monoclinic La₂HgO₂S₂ (C2/m, no. 12), (601) surface
functional: r²SCAN
surface energy: 0.67 J/m2

triclinic V₅O₉ (P1, no. 1)
functional: r2SCAN+U
shear modulus: 90 GPa
Young's modulus: 234 GPa

NaYI4 (P2/c)
functional: r2SCAN+U, at the ground state's structure
estimated depth of Ce³⁺'s 5d level below the conduction band: 0.80 eV

orthorhombic Nb₃GaSi (Cmmm, no. 65), (110) surface
functional: RPA, on RPBE's structures
adsorption energy of CO in the RPA: -2.44 eV

monoclinic Hf₂Pd₃Zn (C2/m, no. 12)
functional: r²SCAN
magnetic moment: 0.00 μB/atom

tetragonal Ba₅Sn₃ (I4/mcm, no. 140)
functional: r²SCAN
bulk modulus: 23 GPa

wurtzite-stannite copper zinc silicon selenide, neutral vacant Se site
functional: r²SCAN
change of the net moment by a vacancy: 0.00 μB

Gd2SiO5 (P21/c)
functional: r²SCAN
shear modulus: 58 GPa
Young's modulus: 152 GPa

Mg3SbN (Pm-3m), neutral N vacancy
functional: r2SCAN+rVV10
change of the net moment by a vacancy: 0.00 μB

rhombohedral strontium arsenate (Sr₃(AsO₄)₂) (R3̄m, no. 166)
functional: r²SCAN
formation energy: -2.52 eV/atom
lab value: formation enthalpy = -800.7 kcal/mol (single crystal, 298 K)

CuAu-ordered Ga₀.₅Al₀.₅As
functional: QSGW
least direct gap by QSGW: 2.43 eV

Ca5(BO3)3F (Cm)
functional: r²SCAN
share of the equilibrium shape on its main form of face: 36 %

hexagonal ScCuPb (P6₃mc, no. 186)
functional: r²SCAN
formation energy: -0.39 eV/atom

tetragonal AgMg₂AlTe₄ (I4̄2m, no. 121)
functional: r2SCAN+rVV10
volume: 31.8 Å³/atom

Dy2ThRu (Pnma), (010) surface
functional: the study of adsorption in HSE06 (starting from r2SCAN's structures)
adsorption energy of H by HSE06: -1.15 eV
adsorption energy of N by HSE06: -2.64 eV
adsorption energy of H less that of N by HSE06: 1.493 eV

orthorhombic zirconium(IV) nitride (Zr₃N₄) (Pnma, no. 62), (100) surface
functional: r²SCAN
ionization potential: 5.69 eV

orthorhombic Sr₃LaCo₂O₈ (Amm2, no. 38)
functional: r2SCAN+U
volume: 13.0 Å³/atom

Na2Ca3Si3O10 (C2/c)
functional: r²SCAN
volume: 13.1 Å³/atom
lab value: volume = 13.76 Å³/atom (diffraction)

hexagonal TcRu₃ (P6₃/mmc, no. 194), (101̄2) surface
functional: r²SCAN
work function: 4.41 eV

orthorhombic Ta₃W₁₃ (Amm2, no. 38)
functional: r²SCAN
magnetic moment: 0.00 μB/atom

L21 Pd₂ZrAl
functional: r²SCAN
formation energy: -0.83 eV/atom

half-Heusler ZrCoSb, (111) surface, spin-unpolarized
functional: r²SCAN
remark: may be polar
surface energy: 1.92 J/m2

tetragonal Li₂BaSb₂ (I4/mmm, no. 139)
functional: r2SCAN+rVV10
magnetic moment: 0.00 μB/atom

Fe3Pt (Fm-3m)
functional: r²SCAN
largest atomic moment: 3.15 μB
magnetisation: 2.11 T
size of the spin polarisation at Fermi level: 53 %
lead of parallel spins over the best other order: 191 meV per magnetic atom
lab value: Fe3Pt (Cu3Au type, Pm-3m): saturation moment per atom = 2.24 μB (0 K, ordered state); Fe3Pt (Pm-3m): ordered moment = 2.7 μB (for Fe)

tetragonal Bi₂CdO₄ (I4₁/amd, no. 141), neutral vacant Bi site
functional: r²SCAN
change of the net moment by a vacancy: 1 μB

MgHgSnSe4 (I-4), (105) surface
functional: r2SCAN+rVV10
surface energy: 0.54 J/m2

hexagonal CeZnGe (P6₃/mmc, no. 194)
functional: r²SCAN
elongation of the equilibrium shape: 1
flatness of the equilibrium shape: 1.1
mean surface energy of the equilibrium shape: 1.07 J/m²
formation energy of a 5 nm particle: -0.545 eV per atom
share of the equilibrium shape on {0001}: 0.2 %

HgO2 (Pbca)
functional: HSE
computed least direct gap: 2.60 eV
computed band gap with spin-orbit coupling: 2.14 eV
density: 8.09 g/cm³
energy above competing phases: 312 meV/atom

AgGeSiP3 (Cc), (101) surface
functional: r²SCAN
surface energy: 0.69 J/m2

orthorhombic TaReSi (Pnma, no. 62)
functional: r2SCAN+rVV10
formation energy: -0.45 eV/atom

trigonal ScHfN (P3m1, no. 156)
functional: r²SCAN
remark: the magnetic order is undecided
magnetic moment: 0.11 μB/atom

rhombohedral LiSr₃TaO₆ (R3̄c, no. 167), (101̄4) surface
functional: r²SCAN
surface energy: 1.11 J/m2